Simulation summary

Q: What does hybrid DFT (HSE06) give for MnFeO3 (space group R3c) (remark: not the ground state)?
A: The computed bandgap energy is 0.00 eV.

Task: estimate the DFT (PBE) result for Co6PdGaN2 (space group P4/mmm).
Answer: computed bandgap energy 0.00 eV

Task: estimate the HSE06@PBE result for MgZn2O3 (space group P3m1) (at 4 GPa).
Answer: computed bandgap energy 3.14 eV
In the lab, MgZn2O3 (alloy, P63mc) shows a band gap of 3.99 eV (film, optical transmission).

Task: estimate the DFT (PBE) result for alpha-Li3Sb.
Answer: computed bandgap energy 0.45 eV
Experiment gives Li3Sb (P63/mmc) a band gap of 1.0 eV (α, Na3As type, thermal gap, approximate).

Task: estimate the HSE06@PBE result for AlAsS2Se2 (space group P-4) (-2% uniaxial strain along [110]).
Answer: computed bandgap energy 1.97 eV

Task: estimate the DFT (PBEsol) result for trigonal Cs3Bi2Br9 (+3% uniaxial strain along [1-100]).
Answer: computed bandgap energy 2.37 eV
Measurements on unstrained Cs3Bi2Br9 (P-3m1) find a band gap of 2.5 eV.

Q: What does PW91 give for γ-MoC?
A: The computed bandgap energy is 0.00 eV.
When MoC (NaCl type, Fm-3m) is measured, the band gap is 0 eV (a metal, no gap).

Task: estimate the PBE+rVV10L result for HfPtSe4 (space group P2/m) (+1.5% uniaxial strain along [001], other dimensions held) (remark: doubtful: the gap is so narrow that the bands may be crossed or inverted).
Answer: computed bandgap energy 0.06 eV

Task: estimate the PBEsol+U result for CdHgZnTe3 (space group Imm2).
Answer: computed bandgap energy 0.22 eV

Q: What does DFT (r2SCAN) give for InGa4Al3Sb8 (space group R3m)?
A: The computed bandgap energy is 0.43 eV.

Q: What does DFT (PBEsol) give for ZnIrAs2 (space group R3m)?
A: The computed bandgap energy is 0.00 eV.

Task: estimate the RPBE result for Ge5Si (space group Imm2).
Answer: computed bandgap energy 0.00 eV

Task: estimate the GLLB-SC result for SrI2 (space group Fm-3m) (+3% biaxial strain in the (001) plane).
Answer: computed bandgap energy 5.54 eV

Task: estimate the PW91 result for In4S5Se (space group C2) (+0.5% uniaxial strain along [100]).
Answer: computed bandgap energy 0.36 eV

Task: estimate the DFT (PBEsol) result for Sr2Pd5Cd5 (space group P-6m2) (-1.2% biaxial strain in the (0001) plane).
Answer: computed bandgap energy 0.00 eV

Task: estimate the DFT (PBEsol) result for RuIn3 (space group P42/mnm) (+1.5% uniaxial strain along [001]).
Answer: computed bandgap energy 0.22 eV

Q: What does DFT-LDA give for AlGa2N3 (space group P-3m1)?
A: The computed bandgap energy is 1.26 eV.
As measured, AlGa2N3 (alloy, P63mc) has a band gap of 4.09 eV (film, photoluminescence peak).

Task: estimate the HSE06@PBE result for paraelectric LiNbO3 (at 8 GPa).
Answer: computed bandgap energy 4.65 eV
Experiment gives LiNbO3 (trigonal, R3c) at ambient pressure a band gap of 4.0 eV.

Q: What does GW (G₀W₀@PBE) give for BN (space group P-6m2) (started as P-6m2)?
A: The computed bandgap energy is 5.77 eV.
Measurements on BN (P-6m2) find an optical gap of 6.04 eV (deep-UV cryogenic micro-photoluminescence of the exciton).

Task: estimate the GLLB-SC result for Li2PbHfSe4 (space group Pmm2) (at 3 GPa).
Answer: computed bandgap energy 0.65 eV

Q: What does HSE06@PBE give for CdGeP2 chalcopyrite?
A: The computed bandgap energy is 1.57 eV.
Measurements on it find a band gap of 1.8 eV (0 K).

Task: estimate the HSE06@PBE result for Ga5AlSb6 (space group P3m1).
Answer: computed bandgap energy 0.72 eV

Task: estimate the revPBE result for PtNi3Si4 (space group Pm) (-0.5% biaxial strain in the (001) plane).
Answer: computed bandgap energy 0.00 eV

Task: estimate the HSE06@PBE result for PbCd2S3 (space group Cc) (-3.6% uniaxial strain along [010], other dimensions held).
Answer: computed bandgap energy 2.45 eV

Q: What does RPBE give for Pt3NiGeSi3 (space group Pm) (+1% uniaxial strain along [100])?
A: The computed bandgap energy is 0.00 eV.

Q: What does DFT (PBEsol) give for In3GaP4 (space group P-43m)?
A: The computed bandgap energy is 0.52 eV.
Experiment gives In0.75Ga0.25P (P63mc) a band gap of 1.6 eV (nanostructure, 10 K, photoluminescence assigned to band-to-band emission).

Q: What does TPSS give for Mo5B2Si (space group I4/mcm) (at 10 GPa)?
A: The computed bandgap energy is 0.00 eV.
When Mo5B2Si (Mo5B2Si type (T2 phase), I4/mcm) at ambient pressure is measured, the band gap is 0 eV (a metal, no gap).

Task: estimate the DFT (r2SCAN) result for LiBeAs (space group P63/mmc).
Answer: computed bandgap energy 1.71 eV

Q: What does GW (G₀W₀@PBE) give for KI (space group P63/mmc) (at 1 GPa)?
A: The computed bandgap energy is 5.94 eV.
Measurements on KI (rocksalt, Fm-3m) at ambient pressure find a band gap of 6.2 eV.

Task: estimate the DFT (PBEsol) result for AgGaS2 (space group R3m).
Answer: computed bandgap energy 0.59 eV
Experimentally, AgGaS2 (chalcopyrite, I-42d) has a band gap of 2.68 eV.

Q: What does DFT (PBE) give for Ba2ZrNbO6 (space group P4/mmm) (-3% uniaxial strain along [001])?
A: The computed bandgap energy is 0.00 eV.

Q: What does rev-vdW-DF2 give for zabuyelite (Li2CO3) (space group C2/c) (+2.4% biaxial strain in the (001) plane)?
A: The computed bandgap energy is 4.98 eV.
As measured, unstrained Li2CO3 (C2/c) has an optical gap of 7.5 eV (roughly, between 7.1 and 7.6 eV by the onset's assumed shape, at 295 K, by reflection electron energy loss spectroscopy).